r2SCAN meta-GGA gives a Ga atom (bonded to 4 O; 3.81 Å from the defect) at an O vacancy (charge +2; the missing O was bonded to 1 In, 1 Ga and 1 Zn; nearest metals In at 1.8 Å, Zn at 2.1 Å, Ga at 2.5 Å, Zn at 2.8 Å and Zn at 3.1 Å) in underdense amorphous InGaZnO4 of density 5.24 g/cm³ (remark: not checked against measurements; a learned potential made the glass; includes a lasting rearrangement of the glass; without the cell's charged background, about 0.2 eV higher per unit of positive charge; with the core hole its sign may differ) an initial-state contribution to the Ga 1s binding energy shift from the average over Ga atoms in the defect-free film of 0.52 eV and a Ga 1s binding energy shift in the initial-state approximation, relative to the same atom without the defect of 0.39 eV.

HSE06 hybrid DFT predicts that interstitial C near the interface of SiO2 on the polar faces of 4H-SiC (d = 0.5 Å on the 4H-SiC side of interface 1 with SiO2, Si face (0001), bonding 2C+1Si (q = +2), 1C+3Si (q = -2)) (remark: one site in one model; shallow levels aren't counted; a lower state of another sort isn't counted) has an equilibrium defect charge at E_F − E_V = 0, referenced to the 4H-SiC valence band of 2 e and a q(E_F = E_C), 4H-SiC of -1 e.

r²SCAN-D4/SMD//B3LYP-D4 gives the cleavage of the Si–Si bond in the Si cluster model Si(SiH3)F2-SiH3 by HF in water (no further explicit waters, etchant at 1 mol/L, direct path with no adduct) (remark: this method missed its lab check) a Gibbs free energy barrier at 25 °C (largest rise from the reactants or any preceding minimum) of 144.2 kJ mol⁻¹ and a lg(k/s⁻¹) per bond from Eyring theory at 25 °C and c(etchant) = 1 mol/L of -12.5.

PBEsol + Boltzmann transport with electron-phonon scattering predicts that D022 Al3Hf (remark: the same calculation in r2SCAN missed its lab check) has an a-axis phonon-limited resistivity at 295 K of 9.52 μΩ cm, an electrical resistivity due to phonon scattering at 295 K, current along c of 10.2 μΩ cm, a phonon-limited resistivity 3/Tr(σ) at 295 K of 9.73 μΩ cm and a phonon-limited electron mean free path at 295 K, calculated as ρλ divided by the phonon-limited resistivity of 15.6 nm.

r²SCAN+rVV10//rev-vdW-DF2 gives cyclo[CCCHCHCHCH] adsorbed on the Si-terminated (112) surface of tetragonal WSi2 (remark: the same calculation in rev-vdW-DF2 missed its lab check) a formation energy w.r.t. CH4(g) + H2(g) of 7.24 eV.

PBEsol ΔSCF on r²SCAN+rVV10 geometries gives an O atom (in CO; bonded to C) of the adsorbed product of the step CoCp(CO)2 → Co(C5H5)(CO)* + CO* on bare Rh(111) (coverage 1.01 per nm²) (remark: not checked against measurements; the product may have lower forms) a core-level O 1s binding-energy shift (relative to O bonded to C in gaseous CoCp(CO)2, after adding the adsorbate-free surface's work function) of -3.29 eV.

HSE06 on r²SCAN geometries predicts that an H atom (neighbours Ga at 1.78 Å (which has 5 O), In at 1.99 Å (5 O); nearest O at 2.46 and 2.48 Å) at interstitial H (charge -1; as H on metal; nearest metals Ga at 1.8 Å, In at 2.0 Å, Ga at 2.8 Å, Ga at 3.0 Å and Ga at 3.2 Å) in amorphous In-Ga-Zn-O (In:Ga:Zn = 2:3:1) (remark: such values missed their lab check, which had only other elements; a learned potential made the glass; usually not the lowest form at this charge) has a ²H quadrupole coupling constant C_Q of 0.033 MHz and a η (EFG) of 0.70.

PBEsol ΔSCF on r²SCAN+rVV10 geometries predicts that an F atom (bonded to 3 Mo of the surface) of the adsorbed product of the step WF6 → WF5* + F* on bare Mo(110) slab (adsorbed at a surface density of 0.89 × 10¹⁴ per cm²) (remark: not checked against measurements; the product may have lower forms) has a F 1s BE shift (after adding the work function of the surface without adsorbates, reference: F attached to W in WF6 vapor) of -3.86 eV.

r²SCAN-D4//ωB97X-D3(BJ) predicts that the gas-phase ion-pair formation e⁻ + tBuF → CH3CF(CH2)CH3⁺ (rearranged) + H⁻ + e⁻ (parent molecule: tert-butyl fluoride) (remark: not checked against measurements) has a minimum energy thermochemically required for the reaction at 0 K of 10.43 eV.

r2SCAN meta-GGA gives yttrium carbide (Y2C3) (space group I-43d) a lattice constant a of 8.243 angstrom. As measured, Y2C3 (I-43d) has a = 8.234 Å.

r2SCAN meta-GGA gives the As–Ga complex (As_{Si}–Ga_{Si}) in c-Si (lowest-energy configuration for each charge state) a principal value of the isotropic elastic dipole tensor, P, for q = 0 (positive = expansive) of 3.0 eV.

TASK on r²SCAN geometries gives Al-doped SiGe (F-43m, 7.3×10²⁰ cm⁻³, 3.12% of Ge sites substituted) (ordered-alloy model without spin-orbit coupling, periodic arrangement of neutral dopant atoms, undoped bulk r2SCAN cell dimensions) (remark: the same calculation in HSE06 missed its lab check) a hole Drude effective mass of 0.298 mₑ and an unscreened plasma frequency of 1.84 eV.

PBEsol on HSE06 geometries predicts that the F–H complex (F_{i}–H_{i}) in baddeleyite-type HfO2 (charge +1, spin 1/2, about C1 symmetry, nucleus: Hf with 7 O at 2.05 to 2.32 Å and 1 F at 2.22 Å, 2.21 Å from the atom with the most spin) (remark: the isotropic part lacks core polarization) has a ¹⁷⁷Hf Fermi contact hyperfine interaction of -7.09 MHz and an axial part (A∥ − A_iso)/2 of the ¹⁷⁷Hf hyperfine tensor of 0.93 MHz.

PBEsol ΔSCF on r²SCAN geometries predicts that an O atom (bonded to 1 Si at 1.65 Å and 2 Hf at 2.12 to 2.35 Å; bonded to the added Si; 4.4 Å into the amorphous HfO2 from the electrode's outer plane) at Si on Hf's site (3.4 Å into the amorphous HfO2 from the electrode's outer plane) in a stack of amorphous HfO2/amorphous SiO2 stack sandwiched between TiN(001) electrodes with 1.7 additional oxygen atoms/nm² (remark: atoms' shifts narrowly missed their lab check; one small model of the interface; includes a wider rearrangement of the stack) has a ΔBE (O 1s, same atom, with defect minus without) of 1.01 eV, a ΔE_B^initial(O 1s) vs. the same atom without the defect of 0.53 eV and a final-state contribution to the O 1s core-level shift relative to the same atom without the defect of 0.48 eV.

r2SCAN meta-GGA predicts that H interstitial near the amorphous Al2O3/amorphous InGaZnO4 interface (0.4 Å from interface 2 in a-InGaZnO4, bonded to 1 O for q = +1 and to 1 In for q = -1, E_F at the VBM of a-InGaZnO4, relative to H2 molecules) (remark: one site in one model; not checked against measurements) has a defect formation energy E_f for q = +1 of -2.44 eV.

r²SCAN + Landauer transport predicts that the C54 TiSi2(001)-on-C54 TiSi2(001) contact with 28.8 × 10¹⁴ atoms cm⁻² of interfacial oxygen (layers listed bottom to top, close-packed rows aligned, a < b < c setting) (remark: this method missed its lab check on sharp joins of pure metals; an idealized interface; tunneling, so only an order of magnitude; it has moments that may be an artifact; a lower structure may exist) has a RA product of 1260 fΩ m², an average reflection probability R of 99.9 % and an area-normalised Landauer conductance, G/A of 0.0007940 ×10¹⁵ S/m².

r2SCAN meta-GGA predicts that polar orthorhombic (Pca21) ZrO2 with Cd on 3.12% of the cation sites and compensating vacancies on 1.56% of the O sites (zero stress, one Zr31CdO63 special quasirandom structure (SQS)) has a mean strain-clamped static permittivity, electronic plus ionic of 25.7, a long-axis (a) static dielectric constant, strain-clamped of 21.9, a static dielectric tensor component ε_22 at constant strain of 27.2 and a clamped static relative permittivity along the polar axis c of 28.0.

r²SCAN ΔSCF on r²SCAN+rVV10 geometries predicts that a B atom (in BCl2; bonded to 2 Cl, and to N of the surface) of reacted BCl3 (split into BCl2 (on N and Si) and Cl (on Si)) on bare (0001)-oriented β-Si3N4 surface (adsorbed at a surface density of 0.67 × 10¹⁴ per cm²) (remark: not checked against measurements; the surface is metastable, as it has a lower form; other products may be lower) has an initial-state contribution to the boron 1s chemical shift from boron with 3 bonded chlorine neighbours in BCl3 vapour of 0.36 eV.

ωB97M-V//ωB97X-D3(BJ) predicts that gaseous Zr(OiPr)3 (name: triisopropoxozirconium) has a cation energy change on optimisation from the neutral molecule's geometry of -0.31 eV and an anion relaxation energy (E_relaxed − E_neutral geometry) of -0.04 eV.

DFT (PBEsol) predicts that the band of the bend of OH bonded to two Hf (the higher in wavenumber of 2 such; one mode per cell) at the reacting site after the step Hf-O-H* + HfCl4 → Hf-O-HfCl3* + HCl (earlier: HfCl4 binds at O-H and loses Cl as HCl, then H2O replaces the grafted group's Cl with OH, releasing HCl (three times)) on (101) surface of α-cristobalite SiO2 with 4.9 Q³ silanols/nm² (cell area 1.6 nm²) (remark: not checked against measurements; the product may have lower forms) has an infrared intensity per cell for polarization perpendicular to the surface of 60 km/mol.

optB88-vdW//rev-vdW-DF2 predicts that the reaction RuH(PF2)(PF3)2* → RuH(PF2)(PF3)* + PF3* on Ru(0001) (remark: this method puts whole depositions too far uphill) has a surface reaction energy ΔE, each adsorbate in its own cell of -0.01 eV.

r²SCAN+rVV10 predicts that antipolar orthorhombic (Pbca) ZrO2 co-doped with 3.12 cat.% In and 3.12 cat.% Nb (zero stress, one Zr30InNbO64 special quasirandom structure (SQS)) has a mean In charge state from Bader partitioning, positive for electron loss of 2.04 e, a mean Zr charge state from Bader partitioning, positive for electron loss of 2.69 e, a mean Nb charge state from Bader partitioning, positive for electron loss of 2.88 e and a mean O charge state from Bader partitioning, positive for electron loss of -1.34 e.

optB88-vdW//r²SCAN+rVV10 predicts that the reaction HfCp(NMe2)3 → Hf(C5H5)(NMe2)2* + NMe2* (HfCp(NMe2)3 = (cyclopentadienyl)tris(dimethylamido)hafnium) at a full inhibitor layer of butylamine (bound by BuNH2 → C4H10N* + ½ H2; 6.1 per nm²) on bare Cu(111) (1.48 nm² cell) (remark: not checked against measurements; a surface atom is drawn up, over an unknown barrier; an inhibitor lifts off the surface, over an unknown barrier; from a constrained structure, not a true saddle; includes a rearrangement of the surface) has a ΔE_TS (vs. separated reactants) of 1.92 eV, a reaction barrier from the adsorbed state of 2.58 eV and an inhibitor-induced shift in transition-state energy (inhibited minus uninhibited surface, each at its best site) of 2.31 eV.

ωB97X-D3(BJ) gives the gas-phase oxygen transfer MoOF4 + CO → MoF4 + CO2 a q_Mo (Hirshfeld, product 1) of 1.01 e, a d(C–O) of the new bond in the second product of 1.16 angstrom, a Mayer bond order (MBO) of the newly formed C–O bond in the second product of 2.11 and a q(C) (Hirshfeld, second product) of 0.35 e.

RPBE gives Ag (space group Fm-3m) (remark: not checked against measurements) a total EPC strength λ of 0.160, a transport e-ph coupling strength λ_tr of 0.144 and an ω_log of 11.1 meV. Measurements on Ag (Fm-3m) find an electron–phonon coupling constant of 0.11 (tunnelling).

r²SCAN+rVV10 on r²SCAN geometries gives a single interstitial Mo atom in a-GeSe2 (+2 charge state, Fermi level at the middle of the gap, averaged over supercells using the most stable site in each) (remark: not checked against measurements; a learned potential made the glass; the guest binds to a flaw of the glass in some cells; the glass settled further in some cells) a solution energy relative to bulk Mo of 0.93 eV and an E_sol vs. isolated Mo atom of -5.06 eV.

CCSD(T)//ωB97X-D3(BJ) gives the gas-phase ion-pair formation e⁻ + SiMe3(nPr) → SiMe3⁺ + nPr⁻ + e⁻ (remark: not checked against measurements) a minimum energy thermochemically required for the reaction at 0 K of 10.10 eV.

B2GP-PLYP-D3(BJ)//ωB97X-D3(BJ) predicts that gaseous Co(iPr-amd) (name: (N,N'-diisopropylacetamidinato)cobalt) (remark: not checked against measurements; spin-contaminated; an electronic state is unsure; a ground state's spin is unsure) has an EA_adiab of 0.64 eV.

rev-vdW-DF2//r²SCAN+rVV10 predicts that the reaction Mo(MeCp)(CO)2(NO) → Mo(MeCp)(CO)(NO)* + CO (Mo(MeCp)(CO)2(NO) = dicarbonyl(methylcyclopentadienyl)(nitrosyl)molybdenum) on hydroxylated m-ZrO2(-111) surface (4.5 bridging OH/nm²) (1.33 nm² supercell) (remark: r2SCAN+rVV10 missed its lab check on barriers; a lower path may exist) has a reaction barrier from the adsorbed state of 1.04 eV and a ΔE_TS (vs. separated reactants) of 0.21 eV.

rev-vdW-DF2 gives TiF4 on p(2×2)-O/Ir(111), 0.25 ML O in fcc hollows (0.98 intact molecules per nm²) (remark: not checked against measurements; partly dissociated, with a bond stretched by over 18%; a bond of the surface opens) an adsorption energy, negative when adsorption is favourable of -0.42 eV.

r2SCAN meta-GGA gives H trapped at a vacancy of Ti in titanium nitride (TiN) (space group Fm-3m) (H coordinated by 1 N) a H Bader charge of 0.49 e and a volume of the H atom's Bader basin of 2.2 Å^3.

B2GP-PLYP-D3(BJ)//ωB97X-D3(BJ) predicts that gaseous OsS2 (name: osmium disulfide) (remark: not checked against measurements; not a one-electron transition, so may not be a spectrum's first strong band) has a vertical electron detachment energy of the anion of 3.14 eV.